DFT results

tetragonal BaTiO3 in P4mm, -0.5% biaxial strain in the (001) plane
functional: PET-OMAD-S (machine-learned potential)
energy relative to the unstrained cell: 0.552 meV/atom
mean in-plane stress, positive in tension: -1.379 GPa

PtHg₂ in #123, -3% uniaxial strain parallel to [110]
functional: PET-MAD-S 1.6 (machine-learned potential)
remark: without LO-TO splitting
highest zone-center phonon: 168 cm-1

CrGaS2Cl2, sheet
functional: MACE-MPA-0 (machine-learned potential)
mean in-plane Young's modulus of the sheet: 65.84 N/m

BaSrMnSnO₆ in #156
functional: PBE+U
computed band gap: 2.1 eV

Fe₂Pd₃ in #139
functional: PBEsol
magnetic moment: 1.5 μB/atom

hematite (ferric oxide)
functional: HSE03
magnetic moment: 0.0 μB/atom
measured: saturation moment per atom 0.002 μB (α (hematite), in a saturating field, along perpendicular to [111], weak ferromagnetic moment of canted antiferromagnet)

Cr₂Se₃ (chromium(III) selenide) in #148, +1.5% uniaxial strain parallel to [0001]
functional: PBEsol
density of states within about 0.2 eV of the Fermi level: 0.144 states/eV per atom
largest spin moment on one atom: 2.538 μB
energy relative to the unstrained cell: 0.801 meV/atom
uniaxial stress, positive in tension: 0.977 GPa
measured: unstrained Cr2Se3 (R-3): ordered moment 2.6 μB (for Cr, 6.5 K, quoted from the magnetic structure study of Adachi et al.)

Ga₂AlAs₃ in #119, +3% uniaxial strain parallel to [110]
functional: GFN1-xTB (tight binding)
volume: 23 Å³/atom